compound	space group	system	method	remark	result	observed
cubic Cd2 In1 Pd1	F4̄3m	-	DFT-PBEsol	-	density of states within about 0.2 eV of the Fermi energy 0.247 states/eV per atom; ⟨vF⟩ 11.98 10⁵ m/s	-
Ge1 S1 Se1	-	freestanding sheet, ε_biax = +1.5% in plane	PW91	doubtful	E_vac − E_CBM 6.1 eV	-
monoclinic C3 O8 Ti1	C2	-	BLYP	doubtful: it includes the strain energy of another functional's geometry	E_form -1.4 eV per atom	-
TiSi3C4	Pmm2	-	rev-vdW-DF2	-	atomic volume 12 Å3/atom	-
cubic Laves phase ScNi₂	-	-	PET-OMat-S (machine-learned potential)	-	speed of sound (longitudinal, polycrystalline) 5.905 km s⁻¹; transverse acoustic velocity vT in polycrystalline form 3.139 km s⁻¹; elastic Debye temperature θD 437.0 K	-
GaAlCO	P3m1	at 10 GPa	DFT-PBEsol	doubtful: the average over energy may be far from the value at the Fermi level itself, and can even change the other way	density of states within about 0.2 eV of the Fermi energy 0.114 states/eV per atom	-
β-Ge3N4	P63/m	+0.5% biaxial strain in the (0001) plane	DFT-PBEsol	-	a 8.097 angstrom; lattice parameter c 3.078 angstrom; density 5.206 g/cc; mean NN distance 1.842 angstrom; minimum first-shell coordination distance d_min of Ge 1.841 angstrom; maximum distance from Ge to its first-shell neighbors 1.856 angstrom	unstrained Ge3N4 (hexagonal): density = 5.25 g/cm³ (powder, 298 K); unstrained Ge3N4 (β, P63/m): a = 8.028, c = 3.077 Å
TiVSi4	Amm2	-	DFT-PBE	-	atomic volume 14 Å3/atom	-
rhombohedral ordered InAs₀.₅Sb₀.₅	R3̄m	(101̄0) plane strained biaxially by +1%	DFT-PBE	-	lattice parameter c 21.75 angstrom; density 6.641 g/cc; mean NN distance 2.927 angstrom; minimum first-shell coordination distance d_min of In 2.866 angstrom; maximum distance from In to its first-shell neighbors 3.116 angstrom; strain along the (101̄0) plane normal -1.084 %	-
rhombohedral ordered Sn₀.₅Ge₀.₂₅Si₀.₂₅	R3m	-	revPBE	-	atomic volume 30 Å3/atom	-
orthorhombic Co3 Ge1 Pd1 Si1	Pmma	-	DFT-PBEsol	doubtful: it includes the strain energy of another functional's geometry	E_form -0.3 eV per atom	-
tetragonal C2 Ta1 V1	P4/mmm	-	DFT-PBEsol	-	atomic volume 10 Å3/atom	-
tetragonal Ag1 K1 Na2 O2	I4mm	-	DFT-r2SCAN	without LO-TO splitting	maximum zone-center phonon frequency (no LO-TO splitting) 535 cm-1	-
LaYO3	P3m1	-1.2% biaxial strain in the (11-20) plane	GW (G0W0 from PBE)	-	calculated band gap Eg 5.4 eV	-
tetragonal Al1 La2 Mn1 O6	P4/mmm	-	DFT-PBE	-	E_form -2.9 eV per atom	-
orthorhombic Fe2 Mn1 Ni5	C222	-	DFT (LDA)	-	net magnetization 1.4 μB/atom	-
hexagonal Re1 S4 Ta1	P6̄m2	-	DFT-r2SCAN	-	net magnetization 0.1 μB/atom	-
HfTiO4	P-4m2	-	DFT-HSE06	-	calculated direct band gap 3.938 eV	-
monoclinic C1 Ge1 Si6	Pm	(010) plane strained biaxially by +2%	DFT-PBEsol	-	calculated band gap Eg 0.0 eV	-
zinc blende HgSe	-	+2.4% biaxial strain in (111), no Poisson relaxation	PBEsol+D3(BJ)-ATM	-	E_strain 12.02 meV/atom; mean in-plane stress σ∥ (positive = tensile) 2.742 GPa	-
bcc Fe	Im3̄m	-	DFT (LDA)	-	net magnetization 2.2 μB/atom	saturation moment per atom = 2.22 μB (magnetization)
tetragonal BaO2	I4/mmm	+3% uniaxial strain along [110], other dimensions held	DFT-PBEsol	doubtful	reciprocal of the direction-averaged inverse hole effective mass 2.918 m_e; E_strain 5.970 meV/atom	-
monoclinic Au2 Pd1 Pt1	P2/m	under uniaxial strain of +1.5% in the [100] direction, other dimensions fixed	DFT-PBEsol	-	axial stress under uniaxial loading (tensile positive) 4.179 GPa	-
Rh	-	-	DFT-r2SCAN	-	bulk modulus K 283 GPa	bulk modulus = 270.5 GPa (fcc)